Computed values

[r2SCAN+U, harmonic] CuCr2O4 (I41/amd), element: Cu: r2SCAN+U frequency of the lowest zone-center optical mode (imaginary reported as negative) = 50 cm⁻¹, r2SCAN+U maximum zone-center phonon frequency without the nonanalytic correction = 646 cm⁻¹, lowest vibrational frequency among modes that double the unit cell (r2SCAN with Hubbard U, negative for an unstable mode) = 50 cm⁻¹, imaginary soft-mode frequency from r2SCAN with a Hubbard U correction (most negative value, 0 if none) = 0 cm⁻¹, upper limit of the r²SCAN+U phonon spectrum = 648 cm⁻¹, average phonon frequency (r2SCAN+U) = 392 cm⁻¹
[HSE06 hybrid DFT] thortveitite-type scandium disilicate: ΔE_f = -3.3 eV/atom
[r2SCAN meta-GGA] ZnInPSe (R3m): largest principal value of the r2SCAN BTE lattice thermal conductivity tensor at room temperature = 15.50 W/(m·K)
[r2SCAN meta-GGA] Ba3SiO5 (I4/mcm): κ_L along a at room temperature (BTE, r2SCAN) = 1.47 W/(m·K), κ_lat,b (300 K, BTE, r2SCAN) = 1.47 W/(m·K), lattice contribution to the c-axis thermal conductivity at room temperature from Boltzmann transport theory at the r2SCAN level = 1.32 W/(m·K), phonon mean free path at which the normalized cumulative κ_L reaches 0.5 (BTE with r2SCAN, T = 300 K) = 2.1 nm, isotropic average of the lattice thermal conductivity tensor at room temperature without isotopic disorder (phonon Boltzmann equation, r2SCAN meta-GGA) = 1.42 W/(m·K), proportion of heat-carrying phonon scattering due to four-phonon interactions in an r2SCAN BTE calculation at room temperature = 24.4 %
[r2SCAN meta-GGA] SrLa2O4 (Fd-3m): κ_L along a at 600 K (BTE, r2SCAN) = 3.86 W/(m·K), κ_lat,b (600 K, BTE, r2SCAN) = 3.86 W/(m·K), lattice contribution to the c-axis thermal conductivity at 600 K from Boltzmann transport theory at the r2SCAN level = 3.86 W/(m·K), phonon mean free path at which the normalized cumulative κ_L reaches 0.5 (BTE with r2SCAN, T = 600 K) = 43.9 nm, isotropic average of the lattice thermal conductivity tensor at 600 K without isotopic disorder (phonon Boltzmann equation, r2SCAN meta-GGA) = 3.87 W/(m·K), proportion of heat-carrying phonon scattering due to four-phonon interactions in an r2SCAN BTE calculation at 600 K = 9.0 %
[r2SCAN meta-GGA] Fe2Ni8Ge (C2/m): calculated density = 8.98 g/cc, formation energy ΔE_cp relative to the most competing phases = 60 meV per atom, cohesive energy = 4.69 eV/atom, DOS at the Fermi level = 0.70 per eV per atom
[r2SCAN meta-GGA] YbNi4Cd (F-43m), (331) surface plane: surface energy γ = 1.8 J m-2
[r2SCAN meta-GGA] Li4YAs2 (R-3m), (10-11) surface plane: work function = 1.7 eV
[r2SCAN meta-GGA] BaPd4Tl2 (I4/mcm): magnetic moment per atom = 0.0 μ_B/atom
[r2SCAN meta-GGA] 14H-silicon carbide: incompressibility = 228 GPa [measured: SiC (β (cubic), F-43m): bulk modulus 224 GPa]
[r2SCAN meta-GGA] Zr5O2 (C2/m): line resistivity at 8 nm linewidth and 300 K (square cross-section, r2SCAN) = 62.8 μΩ·cm
[r2SCAN meta-GGA] Sc6TeSe5 (C2/m): magnetic moment per atom = 0.0 μ_B/atom
[Boltzmann equation in the hybrid HSE06] Mg2NiTa2O8 (C2/c): ratio of coherences' conductivity κ_C to total lattice thermal conductivity at room temperature (Boltzmann equation, HSE06) = 11.00 %, mode-averaged phonon linewidth normalized by frequency at room temperature with the HSE06 hybrid functional = 1.8 %
[r2SCAN, from the optical spectrum] HoNiSn (Pnma): plasma frequency ω_p of the free electrons = 3.58 eV
[r2SCAN meta-GGA] AgZnGa (P3m1): magnetic moment per atom = 0.0 μ_B/atom
[r2SCAN, from the Fermi surface] Hf4In5Al (P4/m): average plasma frequency = 3.70 eV
[r2SCAN+rVV10] half-Heusler NbRuSb (F-43m), (110) surface plane: surface energy γ = 2.2 J m-2
[r2SCAN meta-GGA] CuGeAsS (R3m): calculated density = 5.04 g/cc, formation energy ΔE_cp relative to the most competing phases = -18 meV per atom, cohesive energy = 3.66 eV/atom
[Boltzmann equation in PET-OMat, on a structure that the potential relaxed and DFT didn't] Bi6NpO12 (R-3), temperature: 300, grain: 50 (remark: without scattering by spins): average κ_L at room temperature (MLIP, BTE) = 1.36 W/(m·K), κ_L along the highest-κ_L direction (BTE, MLIP, 300 K) = 1.66 W/(m·K), smallest principal value of the MLIP-based BTE lattice thermal conductivity tensor at room temperature = 1.21 W/(m·K), lattice thermal conductivity anisotropy ratio κ_max/κ_min at room temperature (BTE, machine-learned potential) = 1.37, directionally averaged lattice thermal conductivity κ_L of the isotopically pure crystal at room temperature from the phonon BTE with an ML potential = 1.36 W/(m·K), lattice thermal conductivity along the a axis at room temperature from the Boltzmann transport equation with a machine learning interatomic potential = 1.21 W/(m·K)
[r2SCAN+rVV10] Nb2PdS6 (C2/m): shear modulus of elasticity = 27 GPa, Young modulus = 68 GPa
[PBE0] chalcopyrite silver gallium selenide: DFT-PBE0 energy gap E_g = 2.05 eV [measured: band gap 1.83 eV]
[TASK] CdZnSi2As4 (I-4): calculated difference between the minimum direct gap and the fundamental gap with the TASK functional = 0.01 eV
[the Bethe-Salpeter equation (on r2SCAN's bands)] Bi6SeO12 (R-3): lowest singlet exciton binding energy from the Bethe–Salpeter equation = 0.293 eV, E(first non-dark singlet) − E(S_1) = 0.000 meV
[r2SCAN meta-GGA] Ti3Co20B6 (Fm-3m): calculated density = 8.05 g/cc, formation energy ΔE_cp relative to the most competing phases = 77 meV per atom, cohesive energy = 5.29 eV/atom, DOS at the Fermi level = 0.58 per eV per atom